## K2SnCSiO7 in P21/m
r²SCAN results
remark: doubtful
hole mass (harmonic mean over directions): 7.720 m_e

## gamma-tin difluoride, -1% biaxial strain parallel to (001)
LAK results
volume: 17.8 Å³ per atom
experimental value: unstrained SnF2 (P212121): volume = 18.11 Å³/atom (diffraction)

## La2Au2GeSn in P3m1
GGA-PBE results
volume: 25.4 Å³ per atom

## ordered Zr₀.₂₅Ti₀.₇₅N in Pm3̄m
r²SCAN results
density of states within about 0.2 eV of the Fermi level: 0.432 states/eV per atom

## GaAl₄As₄P in R3m
MACE-MPA-0 (machine-learned potential) results
bulk modulus: 84 GPa

## manganese(II) chromite (MnCr₂O₄) in I4₁md
GGA-PBEsol results
volume: 10.3 Å³ per atom
experimental value: MnCr2O4 (Fd-3m): volume = 10.72 Å³/atom (diffraction)

## w-indium mononitride, +1% biaxial strain parallel to (0001)
GGA-PBEsol results
lattice constant a: 3.574 Å
lattice constant c: 5.670 Å
density: 6.821 g/cm³
mean distance to the nearest neighbour: 2.168 Å
shortest distance from N to its first shell of neighbours: 2.168 Å
longest distance from N to its first shell of neighbours: 2.171 Å
experimental value: unstrained InN (P63mc): density = 6.88 g/cm³; unstrained InN (hexagonal, P63mc): a = 3.54, c = 5.704 Å

## MoPb₂ in P6₄22, uniaxially strained by -1.5% along [11̄00]
GGA-PBE results
energy relative to the unstrained cell: 1.484 meV/atom
uniaxial stress, positive in tension: -1.468 GPa

## In₄PAsSb₂ in R3m
GGA-PBEsol results
volume: 30.6 Å³ per atom

## HfTaSnO₆ in Imm2
SevenNet-0 (machine-learned potential) results
remark: without LO-TO splitting
highest zone-center phonon: 592 cm⁻¹

## GeSiN₂O in Cc, uniaxially strained by +2% along [010]
GGA-PBEsol results
longest distance from Ge to its first shell of neighbours: 1.840 Å
mean transverse strain: -0.295 %

## Sc₂InGa₃N₆ in P31m
GGA-PBEsol results
electron effective mass: 0.22 electron masses

## MgTi₂O₄ spinel in Fd3̄m
r²SCAN+rVV10 results
theoretical band gap: 0.00 eV

## AgCuNiIn in F4̄3m
GGA-PBEsol results
density of states within about 0.2 eV of the Fermi level: 0.439 states/eV per atom
mean Fermi velocity: 8.107 10⁵ m/s
elastic constant C11: 142.6 GPa
elastic constant C12: 142.3 GPa
elastic constant C44: 72.33 GPa

## scandium orthoniobate (ScNbO₄) in Cmmm, uniaxially strained by +3% along [010]
HSE results
theoretical smallest direct gap: 3.598 eV
experimental value: unstrained ScNbO4 (monoclinic wolframite-type, P2/c): band gap = 4.8 eV (powder, UV-vis diffuse reflectance)

## BaCaVO₄ in I4mm, (100) biaxial strain, ε∥ = +3%, ε⊥ = 0
PET-OMat-S (machine-learned potential) results
energy relative to the unstrained cell: 12.97 meV/atom
mean in-plane stress, positive in tension: 4.494 GPa

## MgZr in R3̄m
LDA results
theoretical band gap: 0.00 eV

## CdZnSSe in P3m1
rSCAN results
formation energy: -0.81 eV per atom

## FeCoCu in P3m1
GGA-PBEsol results
formation energy: 0.12 eV per atom

## TiMo₃S₈ in P6̄m2
vdW-DF-cx results
volume: 17.8 Å³ per atom

## TaNbC2 in P-6
r²SCAN results
density: 10.11 g/cm³
mean distance to the nearest neighbour: 2.161 Å
lattice constant a: 5.313 Å
lattice constant c: 6.006 Å
mean distance from the C site to its 5 nearest neighbours: 2.195 Å

## InBN₂ in P3m1
GGA-PBEsol results
lowest optical phonon at the zone centre (negative if imaginary): 175.3 cm⁻¹

## SnAs2S2Te2 in I-4m2
AM05 results
formation energy: 0.08 eV per atom

## WMoN2 in Pmm2
GGA-PBEsol results
bulk modulus: 387 GPa